We ran PW91 on a (110)-oriented film of PtAu (film thickness ~12 Å, {100}-oriented with respect to the parent cubic axes) and found that its calculated Eg is 0.00 eV.
When the Ge2SiN4 (010) surface (space group P21/m) (4.5 Å thin film) is calculated with DFT-PBEsol, the calculated Eg is 0.58 eV.
When a (001) film of CsCl (about 14 Å thick, with Tl for the outermost Cs) is calculated with DFT-HSE06, the calculated Eg is 4.52 eV.
When ordered W0.25Mo0.75Se2 (space group Pmm2) is calculated with DFT-PBE, the calculated Eg is 0.88 eV.
We ran revPBE on the MoFeGa (100) surface (space group I4mm) (5.7 Å thin film) (remark: doubtful) and found that its calculated Eg is 0.00 eV.
When alumina (Al2O3) (space group R-3) is calculated with HSE06@PBE, the calculated Eg is 7.47 eV. Experimentally, Al2O3 (phase not stated) has a band gap of 8.7 eV.
When GaAl2N3 (space group Cmc21) is calculated with DFT-HSE06, the calculated Eg is 4.75 eV. Experimentally, GaAl2N3 (alloy, P63mc) has a band gap of 4.87 eV (film, optical transmittance and reflectance).
When a (0001) film of W2Mo5 (about 13 Å thick ({111} on the underlying cubic axes), with Nb for the outermost Mo) is calculated with DFT-PBEsol, the calculated Eg is 0.00 eV.
We ran DFT (LDA) on a (001)-oriented film of hafnium carbide (HfC) (about 12 Å thick, with niobium in place of the outermost hafnium) and found that its calculated Eg is 0.00 eV.
When the Sr2CoH6 (111) surface (space group Fm-3m) (8.6 Å thin film) is calculated with DFT-PBEsol, the calculated Eg is 0.00 eV.
When Ni3PtGeSi3 (space group Pm) is calculated with optB88-vdW, the calculated Eg is 0.00 eV.
When the baddeleyite-type hafnium oxide (001) surface (5.2 Å thin film) is calculated with HSE03 (remark: doubtful: the cells may differ in a second way, such as a distortion that only some of them made, so their differences needn't come from the stated change), the calculated Eg is 5.55 eV. Measurements on bulk HfO2 (monoclinic, P21/c) find a band gap of 5.7 eV.
When a 2D sheet of GeAsSe (space group Pnna) (number of layers: 3) is calculated with DFT (LDA), the calculated Eg is 1.44 eV.
When LiSr3SbO6 (space group R-3c) is calculated with DFT-HSE06, the calculated Eg is 5.06 eV.
We ran HSE06@PBE on BaPbSr2Sn4O12 (space group I4/mmm) and found that its calculated Eg is 3.00 eV.
We ran DFT-PBEsol on a (110)-oriented film of lithium (Li) (about 7 Å thick, with silver in place of the outermost lithium) and found that its calculated Eg is 0.00 eV.
When Cd4ZnHgSSe5 (space group P1) is calculated with HSE03, the calculated Eg is 1.22 eV.
We ran DFT-PBEsol on the titanium dioxide-II (001) surface (4.9 Å thin film) and found that its calculated Eg is 2.50 eV. In experiments on TiO2 (Pbcn), the band gap is 3.18 eV (powder, nanostructure, valence-loss EELS and UV-VIS diffuse reflectance).
When the Ti2NbN3 (001) surface (space group I4/mmm) (12.8 Å thin film) is calculated with rVV10, the calculated Eg is 0.00 eV.
When Na2H6SnO6 (space group R-3) is calculated with PBE0@PBE, the calculated Eg is 5.94 eV.
We ran PBE+D3(BJ) on HgZnS2O8 (space group Pm) and found that its calculated Eg is 2.27 eV.
When WTeS (space group C2/m) is calculated with rev-vdW-DF2, the calculated Eg is 0.69 eV.
We ran HSE06@PBE on a 2D sheet of zirconium disulfide (ZrS2) (space group P63mc) (number of layers: 3) and found that its calculated Eg is 1.97 eV. Measurements on bulk ZrS2 (C6, P-3m1) find a band gap of 1.68 eV (indirect).
When the (0001) surface of α-quartz SiO2 (space group P3221) (5.4 Å film) is calculated with r2SCAN0+D4, the calculated Eg is 6.43 eV. Experiment gives bulk SiO2 (α-quartz, P3121) a band gap of 8.9 eV.
We ran PBE0@PBE on the wurtzite beryllium oxide (11-20) surface (space group P63mc) (8.1 Å thin film) and found that its calculated Eg is 8.33 eV. When bulk BeO (P63mc) is measured, the band gap is 10.5 eV.
We ran rVV10 on a 2D sheet of Bi3SbTe6 (space group Cm) (1-layer slab) and found that its calculated Eg is 0.88 eV.
When a sheet of SnPbO2 (space group P4/nmm) (4 layers) is calculated with HSE06@PBE, the calculated Eg is 1.43 eV.
When rhombohedral tungsten disulfide is calculated with PBE0@PBE, the calculated Eg is 2.01 eV. Experimentally, it has an optical gap of 2.07 eV (3R).
We ran BLYP on α-quartz germanium dioxide (space group P3221) and found that its calculated Eg is 3.47 eV. Experimentally, GeO2 (P3221) has a band gap of 6.6 eV (hexagonal, quartz type).
We ran GW (G0W0 from PBEsol) on CsRbPdCl6 (space group F-43m) and found that its calculated Eg is 3.50 eV.
When Ga3AsP2 (space group Cmc21) is calculated with DFT (LDA), the calculated Eg is 1.04 eV.
We ran rev-vdW-DF2+U on RbCuTiN2 (space group P-4m2) and found that its calculated Eg is 1.15 eV.